Formula & Space group & measured & Method & Bulk modulus K [GPa] \\
\hline
ScCuAu$_{4}$Al$_{2}$ & #166 & - & DFT-r2SCAN & 114 \\
Na$_{4}$HgP$_{2}$ & #166 & - & r2SCAN+rVV10 & 27 \\
Nb$_{4}$Ni$_{2}$N & #227 & - & DFT-r2SCAN & 233 \\
C$_{9}$H$_{14}$O$_{3}$ & #2 & - & r2SCAN+rVV10 & 13 \\
Cd$_{2}$OS & #156 & - & DFT-r2SCAN & 75 \\
YHfN$_{2}$ & #166 & - & DFT-r2SCAN & 223 \\
Ca$_{3}$Ag$_{3}$Al$_{8}$ & #71 & - & DFT-r2SCAN & 68 \\
Sc$_{5}$CO$_{5}$ & #12 & - & DFT-r2SCAN & 171 \\
Ca$_{3}$Au$_{2}$Ge$_{4}$ & #12 & - & DFT-r2SCAN & 62 \\
Er$_{2}$Cr$_{2}$C$_{3}$ & #12 & - & DFT-r2SCAN & 162 \\
Pt$_{3}$Zn$_{5}$ & #65 & - & DFT-r2SCAN & 170 \\
Tl$_{2}$ZrS$_{3}$ & #11 & - & r2SCAN+rVV10 & 38 \\
Ca$_{2}$TiTaN$_{4}$ & #10 & - & DFT-r2SCAN & 202 \\
MnRuZn$_{2}$ & #139 & - & DFT-r2SCAN & 148 \\
La$_{2}$PtSe & #166 & - & r2SCAN+rVV10 & 72 \\
InAlWO6 & P-31c & - & DFT-r2SCAN & 187 \\
α-tin selenide & #62 & bulk modulus = 31.1 GPa (alpha-SnSe, GeS type, orthorhombic Pnma, synchrotron powder XRD in DAC) & r2SCAN+rVV10 & 31 \\
CuNi3S8 & R-3 & - & DFT-r2SCAN & 92 \\
C14 Laves phase Mo$_{2}$Ni$_{3}$Si & - & - & DFT-r2SCAN & 261 \\
HfIrPdZn & #119 & - & DFT-r2SCAN & 197 \\
V4Ru5Ir & C2/m & - & DFT-r2SCAN & 284 \\
GdMgAu & #189 & - & DFT-r2SCAN & 73 \\
CrNi2Pt & I-4m2 & - & DFT-r2SCAN & 199 \\
VIrSi & #62 & - & DFT-r2SCAN & 211 \\
YAgO2 & R-3m & - & DFT-r2SCAN & 116 \\
Ca$_{5}$Ga$_{6}$ & #65 & - & DFT-r2SCAN & 35 \\
AgSb$_{2}$F$_{12}$ (silver(II) hexafluoroantimonate) & #2 & - & r2SCAN+rVV10 & 24 \\
ordered In$_{0.5}$Ga$_{1.5}$O$_{3}$ & #8 & - & DFT-r2SCAN & 100 \\
Mg$_{2}$CuZn$_{3}$ & #166 & - & DFT-r2SCAN & 85 \\
La2MgRh4Ga3 & P-4m2 & - & DFT-r2SCAN & 115 \\
Y$_{2}$Ni$_{3}$PtGa$_{2}$ & #156 & - & DFT-r2SCAN & 103 \\
MgNb$_{2}$B$_{6}$ & #191 & - & DFT-r2SCAN & 250 \\